MACE-MPA-0 (machine-learned potential) gives W3NP (space group I4/mcm, #140) a volume per atom of 13.5 A^3/atom.

HSE12s predicts that hexagonal tungsten monocarbide (space group P-6m2, #187) (-1.5% uniaxial strain along [11-20]) has a volume per atom of 10.1 A^3/atom. As measured, unstrained WC (P-6m2) has a volume of 10.38 Å³/atom (300 K, diffraction).

PBEsol gives ordered Hf0.25Zr0.75O2 (space group P-4m2, #115) a volume per atom of 11.0 A^3/atom.

MACE-MPA-0 (machine-learned potential) predicts that ordered Mg0.5Zn0.5Te0.125S0.125Se0.75 (space group Cm, #8) has a volume per atom of 25.7 A^3/atom.